Calculated properties

Mg<sub>2</sub>HgZn<sub>3</sub>S<sub>6</sub> in P3m1 by r2SCAN-L (remark: doubtful: it includes the strain energy of another functional's geometry) => formation energy per atom -1.01 eV atom⁻¹
Ca<sub>2</sub>CdZnTe<sub>4</sub> in I-4 by PBEsol => bulk modulus K 28 GPa
BeZnB in F-43m by PBEsol => elastic stiffness coefficient c<sub>44</sub> 95.14 GPa, ħω_p (directional average) 8.555 eV, directionally averaged resistivity–mean free path product 6.935 10⁻¹⁶ Ω m², Poisson's ratio (Hill) 0.233, polycrystalline longitudinal sound velocity 7.471 km s⁻¹, v<sub>t</sub> (polycrystal) 4.408 km s⁻¹
TaMnRu<sub>2</sub> in P4/mmm by HSE06 => atomic volume 14.7 Å^3/atom
HfIr<sub>2</sub>B<sub>2</sub> in I4/mmm by WC => theoretical bandgap energy 0.00 eV
In<sub>2</sub>Ga<sub>3</sub>AlSb<sub>6</sub> in P3m1 by r²SCAN (remark: without LO-TO splitting) => highest-frequency Γ mode without LO–TO splitting 317 cm^-1
Sc<sub>2</sub>HfCu in P4/mmm by MS2 => theoretical bandgap energy 0.00 eV
1T-TiSe2 in P-3m1, -1.2% uniaxial strain along [1-100] by r2SCAN+D3(BJ) => atomic volume 21.6 Å^3/atom; vs observed: unstrained TiSe2 (P-3m1): volume = 21.80 Å³/atom (diffraction)
Ni<sub>5</sub>SiAs in P4/mmm by PET-OMat-S (machine-learned potential) => formation energy per atom -0.34 eV atom⁻¹
C15 NbCr2 in Fd-3m, +1.5% biaxial strain in the (001) plane by AM05 => atomic volume 13.6 Å^3/atom; vs observed: unstrained NbCr2 (Fd-3m): volume = 14.13 Å³/atom (diffraction)
Hf<sub>2</sub>WAu in P4/mmm by PET-OMat-S (machine-learned potential) => shear modulus (VRH average) 51.45 GPa, modulus of elasticity (Hill average) 138.7 GPa, elastic stiffness coefficient c<sub>11</sub> 218.1 GPa, elastic stiffness coefficient c<sub>12</sub> 139.5 GPa, elastic stiffness coefficient c<sub>13</sub> 123.8 GPa, elastic stiffness coefficient c<sub>33</sub> 172.3 GPa
ScInAl<sub>2</sub>N<sub>4</sub> in P2/m by HSE06 => theoretical E<sub>g</sub>^dir 3.207 eV, hole effective mass m<sub>h</sub>* harmonically averaged over directions 0.555 m_e
Li<sub>2</sub>AlBSe<sub>4</sub> in I-4 by PET-MAD-S 1.6 (machine-learned potential) => bulk modulus K 46 GPa
Sc2NiAl in Pmm2 by HISS => theoretical bandgap energy 0.00 eV
Ir2ZnAl in P4/mmm by PBEsol => bulk modulus K 243 GPa
LaPtGe<sub>3</sub> in I4mm, ε_[001] = +1.5%, uniaxial by PBEsol => atomic volume 20.0 Å^3/atom
Li<sub>2</sub>CuSbS<sub>4</sub> in I-4 by r²SCAN => D<sub>calc</sub> 3.249 g/cm³, ⟨d<sub>NN</sub>⟩ 2.341 Å, length of lattice vector a 5.593 Å, c-axis length 10.70 Å, Cu–neighbour distance averaged over the 4 closest atoms 2.293 Å, Li–neighbour distance averaged over the 4 closest atoms 2.443 Å
CdZnHg<sub>2</sub>SeTe<sub>3</sub> in Cm by optB88-vdW (remark: doubtful: the gap is so narrow that the bands may be crossed or inverted) => theoretical bandgap energy 0.02 eV
SrSi2-type BaSi<sub>2</sub>, ε<sub>biax</sub> = +2.4% in the (001) plane, all other strains zero by PBEsol+D3(BJ)-ATM+SOC => min. optical phonon freq. at Γ (imag. as negative) 53.61 cm^-1
Rb<sub>2</sub>CAs<sub>2</sub> in C2/m by PET-OMat-S (machine-learned potential) (remark: without LO-TO splitting) => highest-frequency Γ mode without LO–TO splitting 1094 cm^-1
Sr2Mo4Si3GeC2 in I4mm by BEEF-vdW => electronic density of states near the Fermi level (within about 0.4 eV) 0.491 states/eV per atom, excess enthalpy over a mechanical mixture of P4/mmm SrMo<sub>2</sub>Si<sub>2</sub>C and P4/mmm SrMo<sub>2</sub>Ge<sub>2</sub>C -0.433 meV atom⁻¹
Ca8LiPd3 in P422 by MACE-MPA-0 (machine-learned potential) (remark: without LO-TO splitting) => highest-frequency Γ mode without LO–TO splitting 272 cm^-1
BeZn<sub>3</sub>Se<sub>4</sub> in R3m by SOGGA (remark: doubtful: it includes the strain energy of another functional's geometry) => formation energy per atom -0.62 eV atom⁻¹
Ti<sub>2</sub>InC MAX phase, ε<sub>biax</sub> = +3.6% in the (10-10) plane, all other strains zero by PBEsol (remark: doubtful: two programs disagree under PBEsol) => energy relative to the unstrained structure 36.65 meV atom⁻¹
Ca<sub>2</sub>InIO<sub>6</sub> in R3 by r²SCAN (remark: doubtful) => hole effective mass m<sub>h</sub>* harmonically averaged over directions 2.977 m_e
Al<sub>3</sub>AsSb<sub>2</sub> in I-4m2, ε_[001] = -1.5%, uniaxial by PET-OMat-S+D3(BJ) (machine-learned potential) => atomic volume 26.8 Å^3/atom
K<sub>3</sub>ClBr<sub>2</sub> in P-3m1 by PBEsol+SOC => min. optical phonon freq. at Γ (imag. as negative) 56.50 cm^-1
WTaSi<sub>2</sub> in P-6m2 by BEEF-vdW => electronic density of states near the Fermi level (within about 0.2 eV) 0.503 states/eV per atom, average Fermi velocity 4.583 10⁵ m/s
Ga<sub>2</sub>SbP in P-4m2 by r²SCAN => ω<sub>max</sub>(Γ) of the simulation cell 328.4 cm^-1, excess enthalpy over a mechanical mixture of F-43m GaP and F-43m GaSb 79.00 meV atom⁻¹
AgIn<sub>2</sub>BiI<sub>6</sub> in R3 by PBEsol => bulk modulus K 22 GPa
YAgAuIn in I-4m2 by PET-MAD-S 1.6 (machine-learned potential) => atomic volume 21.1 Å^3/atom
KRbLi2Te2 in P4mm by optPBE-vdW => theoretical bandgap energy 2.37 eV